Task: estimate the r²SCAN result for HfMnNi4 in F-43m.
Answer: volume per atom 12.6 A^3/atom

Q: What does PBEsol+DMFT at 600 K with J = 0.2 eV and a fixed double counting give for CoZnGa in Pmmm (j: 0.2, double counting: fixed, bands: pbesol, kelvin: 600)?
A: The spectral weight on magnetic ions normalised to the total at the poorer edge of the DMFT energy gap, assigned 0 if there is no gap or a broad band sets it is 0.00 %.

Q: What does r²SCAN give for tetragonal BaO2 in I4/mmm?
A: The ΔHf is -2.04 eV atom⁻¹.
In the lab, it shows a formation enthalpy of -630 kJ/mol (tetragonal, 298 K).

Q: What does r²SCAN give for a (11-21)-oriented ε-W2C surface?
A: The work function φ is 4.72 eV.
Experiment gives W2C (phase not stated) a work function of 4.58 eV (Richardson value, A = 190 A/cm2K2, thermionic emission).

Task: estimate the r2SCAN+rVV10 result for the (11-20) surface of ScSbTe3 in R3m.
Answer: E_surf 0.64 J m-2

Task: estimate the HSE result for monoclinic LiYO2 in P2_1/c.
Answer: ΔHf -3.03 eV atom⁻¹

Task: estimate the r2SCAN+rVV10 result for Sn3Se4 in C2/m.
Answer: ΔHf -0.42 eV atom⁻¹

Task: estimate the diffusion Monte Carlo on cohesion (with LDA's fixed nodes) result for BaSeF in C2/m.
Answer: diffusion Monte Carlo cohesive energy 4.74 eV atom⁻¹

Q: What does r²SCAN give for the (001) surface of stannite Cu2ZnGeSe4 in I-42m?
A: The ionization potential is 4.85 eV.

Q: What does r²SCAN give for MnGaSi in P4/nmm?
A: The K0 is 120 GPa.

Task: estimate the r²SCAN result for YMnNi4 in F-43m.
Answer: ΔHf -0.32 eV atom⁻¹

Q: What does r²SCAN give for Mn3Pt5 in Cmmm?
A: The largest atomic magnetic moment is 4.04 μB, the μ0M is 0.42 T, the absolute value of the spin polarization at EF is 18 % and the magnetic energy difference ΔE = E_other − EFM (lowest-energy other order) is -132 meV per magnetic atom.

Q: What does GGA-PBEsol give for Y2MnAl3 in R-3m?
A: The K0 is 81 GPa.

Q: What does r²SCAN give for BaSn3 in I4/mmm?
A: The ΔHf is -0.48 eV atom⁻¹.
In experiments on BaSn3 (P63/mmc), the formation enthalpy is -189 kJ/mol (from Ba and grey Sn).

Q: What does r2SCAN+U give for K2Fe4O7 in P-31m?
A: The volume per atom is 12.4 A^3/atom.

Task: estimate the r2SCAN+DMFT at 600 K with a fixed double counting, paramagnetic result for Lu2Ru in I4/mcm.
Answer: gap in the paramagnetic DMFT spectral function 0.0 eV, effective mass enhancement from dynamical mean-field theory 1.00, linear specific-heat coefficient γ (DMFT, per f.u.) 3.6 mJ/(mol K²), largest DMFT instantaneous local moment m_inst along the spin quantisation axis 1.41 μB and largest long-lived local moment along one axis in paramagnetic DMFT 0.10 μB

Task: estimate the r²SCAN result for the (110) surface of Mn12Ge5 in I4/m.
Answer: work function φ 4.13 eV

Task: estimate the r²SCAN result for TaMn2B4 in Immm.
Answer: mass density 8.99 g/cm3, energy relative to competing phases -13 meV per atom, cohesive energy per atom 6.20 eV atom⁻¹ and density of states at the Fermi level 0.24 per eV per atom

Q: What does r²SCAN give for the (112) surface of Be2GeSiN4 in I-4 (remark: may be polar)?
A: The E_surf is 3.11 J m-2.

Q: What does r2SCAN+rVV10 give for wurtzite CdSe?
A: The volume per atom is 28.4 A^3/atom.
Experimentally, it has a volume of 28.05 Å³/atom (diffraction).

Q: What does the RPA on formation and cohesion (on r2SCAN's orbitals) give for Sr2MgP2 in Cmc2_1?
A: The compound formation energy from RPA total energies is -1.22 eV atom⁻¹ and the RPA atomization energy per atom is 3.45 eV atom⁻¹.

Q: What does r²SCAN give for a (10-12)-oriented Hf5Si3 surface in P6_3/mcm?
A: The E_surf is 2.03 J m-2.

Task: estimate the r²SCAN result for CsAsCl4 in Pbcm.
Answer: volume per atom 34.0 A^3/atom

Q: What does r2SCAN+U give for LaNiO2(O2) in P-1?
A: The volume per atom is 12.9 A^3/atom.

Task: estimate the HSE result for CaLa2GeO6 in R-3.
Answer: calculated band gap 6.28 eV

Task: estimate the r2SCAN with independent particles and HSE06's gap result for zircon-type CeSiO4 (gap: HSE06, wavelength: 589, thickness: 500).
Answer: polarization-dependent absorption edge shift 0.00 eV, absorption coefficient at 589 nm 0.00 per μm, photovoltaic efficiency limit for an absorber thickness of 500 nm 1.7 %, ion-clamped dielectric constant within the independent-particle approximation (IPA) 4.29 and νd 10.6

Task: estimate the r²SCAN result for Co2AlSi in Fm-3m.
Answer: ΔHf -0.52 eV atom⁻¹

Task: estimate the r²SCAN result for MgZr4Co2In4 in P2/m.
Answer: ΔHf -0.35 eV atom⁻¹

Task: estimate the r²SCAN result for Mg2SnN in P63/mmc.
Answer: mass density 4.46 g/cm3, energy relative to competing phases 58 meV per atom, cohesive energy per atom 3.43 eV atom⁻¹ and density of states at the Fermi level 0.24 per eV per atom

Q: What does r2SCAN+rVV10 give for Ag3SbO4 in P4_122?
A: The volume per atom is 13.7 A^3/atom.

Q: What does r2SCAN+U give for ordered W0.5Mo0.5O2 in P2_1/c?
A: The volume per atom is 11.7 A^3/atom.

Task: estimate the r2SCAN+rVV10 result for Rb2CaCl4 in I4/mmm.
Answer: volume per atom 32.6 A^3/atom